Computed values

At the PBE level, PtNiGeSi [Pm] shows a lattice constant a of 5.477 Å, a lattice constant b of 3.554 Å, a lattice constant c of 5.998 Å, a density of 10.08 g/cm³, a mean distance to the nearest neighbour of 2.385 Å and a β of the conventional cell of 90.25 °.

At the PBEsol level, CrMnPSb [#156] shows a volume of 15.6 Å³/atom.

At the rev-vdW-DF2 level, TiMo3S5Te3 [P3m1] shows a net moment of 0.03 μB/atom.

According to PBE+D3(BJ), MgCdZn₄O₆ [#8] (-0.8% strain applied along the [010] axis) has a mean electron mass of 0.15 m_e.

At the PBE level, PbSi₃C₂Ge₂ [#156] (using the SnSi₃C₂Ge₂ cell parameters) shows a mean distance to the nearest neighbour of 2.184 Å and a mean distance from the Pb site to its 10 nearest neighbours of 3.176 Å.

At the PET-MAD-S 1.6+D3(BJ) (machine-learned potential) level, Sc₅YN₆ [#12] shows a lowest optical phonon at the zone centre (negative if imaginary) of 165.1 cm⁻¹.

According to PBEsol, Mg14CuFeO16 [P4/mmm] has a computed band gap of 0.00 eV.

According to r2SCAN, CaCu5-type SrCu₅ has a volume of 15.7 Å³/atom. As measured, it has a volume of 16.21 Å³/atom (diffraction).

According to GFN1-xTB (tight binding), WMoS₂Se₂ [#6] (+1.5% strain applied along the [100] axis) has an energy relative to the unstrained cell of 1.931 meV/atom and a uniaxial stress, positive in tension of 2.249 GPa.

At the SevenNet-0 (machine-learned potential) level, MgScB₄ [#47] (remark: without LO-TO splitting) shows a top optical phonon of 733 cm-1.

At the PBE level, Ti₄CrFe₂Co [#160] shows a density of states within about 0.2 eV of the Fermi level of 0.628 states/eV per atom.

At the PBEsol level, LaYLu₂O₆ [#6] (remark: doubtful: it includes the strain energy of another functional's geometry) shows an energy of formation of -3.70 eV/atom.

At the PBE level, wurtzite ZnO [#186] (-0.5% strain applied along the [0001] axis) (remark: doubtful) shows a mean electronic relative permittivity of 5.600. In the lab, unstrained ZnO (P63mc) shows an electronic permittivity of 3.7 (optical frequencies).

According to PBEsol, LuCo₄B [#191] (ferromagnetic) has a volume of 11.6 Å³/atom.

At the r2SCAN level, Cs₃CoF₆ [#225] (remark: not the ground state) shows a volume of 20.9 Å³/atom.

According to MACE-MPA-0 (machine-learned potential), HfTi₂SiO₈ [#12] ((001) in-plane biaxial strain of +1%) has an energy relative to the unstrained cell of 2.229 meV/atom and a mean in-plane stress, positive in tension of 3.434 GPa.